Simulation summary

Formula  Space group  System  Functional  Cell volume per atom [Å3/atom]  experiment
AlKSb4  Pnma  -  r²SCAN+rVV10  33  -
ordered ZnTe0.75S0.25  Pmm2  -  r²SCAN+rVV10  26  -
MoSr16Si7O32  P1  -  r²SCAN0  14  -
Nb5Ba2O9  P4/mmm  -  PBEsol  13  volume 13.29 Å³/atom (diffraction)
PbS2  P63mc  -  vdW-DF-cx  23  -
Fe14GaSi  P4/mmm  -  r²SCAN  12  -
Cs16SeF15  Fm-3m  -  r²SCAN  26  -
VCuAl2  P4/mmm  -  r²SCAN  14  -
CrMgO4  Cmcm  -  r²SCAN  12  volume 11.78 Å³/atom (diffraction)
HfNi2B2  I4/mmm  -  r²SCAN  10  -
W7RhS16  Amm2  no spin  HSE06+D3  17  -
C15b Laves phase SnCu4Mg  -  -  r²SCAN  14  -
As2Se3  R-3m  no spin  r²SCAN+rVV10  23  As2Se3 (P21/c): volume 25.93 Å³/atom (diffraction)
ZnAu11Ba  C2/m  -  r²SCAN  19  -
ordered Hg0.5Cd0.5O  R-3m  -  HSE06  17  Hg0.5Cd0.5O (C2/m): volume 15.04 Å³/atom (diffraction)
Zn4KP3  R-3m  -  r²SCAN  20  volume 20.19 Å³/atom (200 K, diffraction)
In2HgEr  Cmcm  -  r²SCAN+rVV10  23  -
Sn2Sm2O7  P21/c  -  r²SCAN  14  -
AlGaCu2Te4  I-4  -  HSE06  28  -
Al7Cu24Mg  Imm2  -  r²SCAN  12  -
Sn15TiMg16As16P16  C2  -  HSEsol  26  -
Ba3U2O19As4  C2/c  -  r²SCAN+rVV10  15  volume 15.69 Å³/atom (293 K, diffraction)
Ag3AsTe2S2  C2  -  r²SCAN+rVV10  25  -
wolframite-type VInO4  P2/c  -  HSE06  11  VInO4 (Cmcm): volume 13.53 Å³/atom (diffraction)
ZnBeGe2N4  I-4  -  r²SCAN  10  -
Sm4PdCu3  Pmm2  -  r²SCAN  23  -
Zr2Sc2N3  C2/m  -  r²SCAN  14  -
W5TaY36O72  P-1  -  r²SCAN  14  -
Co2Ni  Pnma  -  r²SCAN  11  -
MnRu14Rh  P4/mmm  -  r²SCAN  14  -
Ni3LiNa2O6  P-1  -  r²SCAN+U  9  -
Tl2Ti4SbO24P5  C2  -  HSE06  13  -